Calculated properties

1. ScAlN2 (scandium aluminum nitride) (P3m1): HSE06 calculated Eg 4.4 eV
2. hexagonal gallium(III) phosphide, (0001) plane strained biaxially by +2%: PBE lattice parameter a 3.958 Å, lattice parameter c 6.352 Å, density 3.881 g cm⁻³, average nearest-neighbour interatomic distance 2.397 Å, min. Ga–1NN distance 2.397 Å, longest Ga bond length in the first coordination shell 2.414 Å [experiment: GaP (P63mc): a = 3.842, c = 6.335 Å (nanostructure, synchrotron X-ray diffraction); unstrained GaP (cubic -43m, F-43m): density = 4130 kg/m³]
3. orthorhombic tridymite (silicon dioxide) (C2221), -3% axial strain in the [010] direction: non-SCC DFTB (tight binding) average volume per atom 14 Å3/atom [experiment: unstrained SiO2 (C2221): volume = 15.08 Å³/atom (diffraction)]
4. Ba3Ti2SnO9 (Cmm2): r2SCAN formation enthalpy -3.1 eV/atom
5. GeCO4 (F-43m): PBEsol+U (remark: doubtful) mh* (harmonic average over directions) 1.769 m0
6. ScBiMn2O6 (scandium bismuth manganese oxide) (R3), +3.6% strain along the [0001] axis, no transverse cell relaxation: PBE0 magnetization M 0.8 μ_B/atom
7. HgGeTe2, two-dimensional (2D) nanosheet, in-plane εxx = εyy = -1.2%: PBEsol energy relative to the unstrained structure 1.674 meV per atom, avg. in-plane σ2D (tension > 0) -0.385 N/m
8. Au2ClBr (Amm2): PBEsol calculated Eg 0.0 eV